## cubic SrPbNb2O6 (Fm-3m, #225)
r2SCAN results
B0: 193 GPa

## NaCl-type NaI, (110) surface, thickness t = 6.8 Å
HSE06 results
calculated bandgap: 3.9 eV
observed: bulk NaI (Fm-3m): band gap 5.86 eV

## monoclinic Mg2Cd3ZnTe6 (P2, #3), Bi incorporated on the Cd sublattice (Bi_Cd) (site 1 of 2), 1 out of 6
PBE results
remark: doubtful: the moment doesn't fit the electron count, so bands are partly filled on this k-mesh
net spin magnetisation per cell: 0.748 μB
highest spin moment of any atom: 0.223 μB

## orthorhombic Hf2ZrTiO8 (Pmm2, #25), neutral Zr-on-Hf antisite (Zr_Hf) (site 1 of 2), 24-atom simulation cell, with respect to the elemental phases
PET-OMAD-S+D3(BJ) (machine-learned potential) results
formation energy: 0.3 eV

## orthorhombic ZnHgSSe (Pmm2, #25), Al incorporated on the Hg sublattice (Al_Hg), 1 out of 8
PBEsol results
substitution energy E_sub: -1.0 eV

## monoclinic CdGa2Se4 (C2, #5)
PET-OMat-S+D3(BJ) (machine-learned potential) results
atomic volume: 26 Å3/atom
observed: CdGa2Se4 (I-4): volume 25.28 Å³/atom (diffraction)

## orthorhombic Sn3GeSi2N8 (Imm2, #44), Bi incorporated on the Sn sublattice (Bi_Sn) (6-fold site), 1 out of 6
r2SCAN results
calculated widest DOS gap near the Fermi level EF: 0.845 eV
calculated highest occupied to lowest unoccupied eigenvalue gap: 0.000 eV

## orthorhombic TiCu (Pnma, #62)
EAM (force field) results
remark: doubtful: it relaxed to a cell whose proportions differ from the given one's by over 8%; without LO-TO splitting
maximum zone-center phonon frequency (no LO-TO splitting): 292 cm⁻¹

## CuAu-ordered GaAs0.5P0.5 (P-4m2, #115)
HSE06 results
remark: doubtful: it includes the strain energy of another functional's geometry
E_mix (ref. GaP and GaAs, both F-43m): 8.498 meV atom⁻¹

## tetragonal Ca2Au2Pb (P4/mbm, #127), (100) surface, thickness t = 7.9 Å
PET-OMat-S (machine-learned potential) results
γ_surf: 0.7 J/m²

## face-centered cubic Sc
PBEsol results
lattice parameter a: 4.549 angstrom
ρ: 3.173 g/cc
mean NN distance: 3.216 angstrom
average nearest-neighbor distance around Sc (CN = 12): 3.216 angstrom
observed: a = 4.541 Å (diffraction); Sc (hexagonal, P63/mmc): density 2.989 g/cm³

## cubic Na3Bi (Fm-3m, #225), (110) surface, thickness t = 16.1 Å
HSE06 results
remark: doubtful: the gap is so narrow that the bands may be crossed or inverted
calculated bandgap: 0.1 eV
observed: Na3Bi (bilayer (two triple layers), (001) oriented, P63/mmc): band gap 0.41 eV (few layers, film, 2 layers, 5 K, scanning tunnelling spectroscopy)

## cubic Co3NiSi8 (Pm-3m, #221)
LDA (VWN) results
density of states within about 0.4 eV of the Fermi energy: 0.268 states/eV per atom

## cubic Cd8Te6SeS (F-43m, #216)
Stillinger-Weber (force field) results
atomic volume: 32 Å3/atom

## monoclinic TiSiO4 (C2, #5), N incorporated on the O sublattice (N_O) (site 1 of 2), +0.5% biaxial strain in the (110) plane (cubic {100}), 6.25% N substitution
PBE+U results
net spin magnetisation per cell: 1 μB
highest spin moment of any atom: 0.730 μB

## monoclinic SnGeSi4O12 (C2, #5)
PBE results
ΔEf: -2.3 eV per atom

## monoclinic YInAlN3 (Cm, #8)
PBE results
mean high-frequency relative permittivity: 6.212
n∞ (orientational average): 2.492

## cubic BaMg4La (F-43m, #216), neutral missing Mg atom (v_Mg), 24-atom supercell
PBEsol results
density of states within about 0.4 eV of the Fermi energy: 0.993 states/eV per atom

## rhombohedral RuNiGe4 (R-3m, #166), (11-20) surface, thickness t = 4.1 Å
PET-OMat-S (machine-learned potential) results
γ_surf: 0.9 J/m²

## CaF2, (010) surface slab, thickness of about 7 Å, with substitution of the outermost F by Br
PBEsol+D3(BJ) results
calculated bandgap: 5.1 eV

## GaSb, (10-10) surface slab, thickness t ≈ 8 Å
PBEsol results
E_vac − E_CBM: 4.1 eV

## monoclinic BaPbF2ClI (Pm, #6)
PBEsol results
calculated bandgap: 3.3 eV

## tetragonal Ti2AuCu (P4mm, #99)
WC results
density of states within about 0.4 eV of the Fermi energy: 0.586 states/eV per atom

## ZrMoS4 (Pmma), sheet, 2 layers
PBE+D3(BJ) results
WF: 6.2 eV

## B2 HfCo (Pm-3m, #221), (110) surface, thickness t = 11.2 Å
PBE results
remark: doubtful
net magnetization: 0.0 μB per atom

## Bi5SbTe9, neutral missing Te atom (v_Te) (site 7 of 9) in a sheet, 30-atom supercell
r2SCAN results
remark: doubtful
IP: 5.1 eV

## trigonal In3GaTeSe3 (P3m1, #156), Si incorporated on the Ga sublattice (Si_Ga), 1 out of 4
PBE+D3(BJ) results
remark: doubtful
substitution energy E_sub: 1.4 eV

## monoclinic Bi3SbTe6 (Pm, #6), ultrathin sheet, number of layers: 1
PBE+D3 results
remark: doubtful
E_vac − E_CBM: 3.7 eV

## monoclinic ThTe3 (P21/m, #11)
r2SCAN+D3(BJ) results
remark: doubtful: differences from other cells or methods may come from unequal k-meshes, smearings or other settings
direction-averaged hole mass mh (harmonic mean): 0.808 m₀

## monoclinic TiSnS4 (P2/m, #10)
PBE+D3(BJ) results
density of states within about 0.4 eV of the Fermi energy: 0.197 states/eV per atom

## rhombohedral ScLa2AlO6 (R-3, #148)
r2SCAN results
remark: doubtful
conduction-band effective mass: 2.39 m₀

## rhombohedral ordered Sn0.5Ge0.5 (R-3m, #166), (11-20) surface, film thickness: 6.6 Å, termination: H
PBE results
slab thickness between the outermost non-H nuclei: 4.595 angstrom
smallest separation between two non-hydrogen atoms: 2.505 angstrom